Formula & Space group & System & Theory & Result & expt. \\
\hline
LaAlO3 & Imma & pressure: 2 GPa & SevenNet-0 (machine-learned potential) & V/N 11.0 Å³/atom & LaAlO3 (Pm-3m) at ambient pressure: volume 11.08 Å³/atom (diffraction) \\
Hf2ZrTiS8 & P2/m & -2% (001) biaxial strain & DFT-PBE & computed minimum direct band gap 0.295 eV & - \\